Calculated properties

Formula & Symmetry & System & Method & Remark & Highest zone-center phonon frequency [cm-1] & experiment \\
\hline
AlNi2RuC & P4/mmm, tetragonal & - & DFT (PBEsol) & without LO-TO splitting & 653 & - \\
Zn2Si & Fm-3m, cubic & - & PET-OMAD-S (machine-learned potential) & without LO-TO splitting & 233 & - \\
L10 PdFe & - & - & PET-OMat-S (machine-learned potential) & without LO-TO splitting & 255 & - \\
ordered TaNiAl0.5In0.5 & P-4m2, tetragonal & - & DFT-LDA & without LO-TO splitting & 328 & - \\
LiAu4Sn & F-43m & - & PET-OMat-S (machine-learned potential) & without LO-TO splitting & 206 & - \\
Ag8Nb & I4/mmm, tetragonal & - & DFT (PBEsol) & without LO-TO splitting & 179 & - \\
hexagonal CdS & - & biaxially strained by +2% in the (10-10) plane, cell otherwise fixed & DFT (PBEsol) & without LO-TO splitting & 278 & CdS (F-43m): highest zone-centre phonon 246 cm⁻¹ (film, 4.1 nm, 100 K, in situ resonant Raman) \\
SnCaCl4 & C2/m, monoclinic & - & rev-vdW-DF2 & without LO-TO splitting & 241 & - \\
SnLiNaF6 & P312, trigonal & - & PET-OMat-S (machine-learned potential) & without LO-TO splitting & 530 & - \\
Yb2H3Br & P-3m1 & - & SevenNet-0 (machine-learned potential) & without LO-TO splitting & 968 & - \\
Al4PdSc5 & P4/mmm, tetragonal & - & DFT (PBEsol) & without LO-TO splitting & 290 & - \\
H4MnSb3NS6 & R3, rhombohedral & - & DFT (PBEsol) & without LO-TO splitting & 3215 & - \\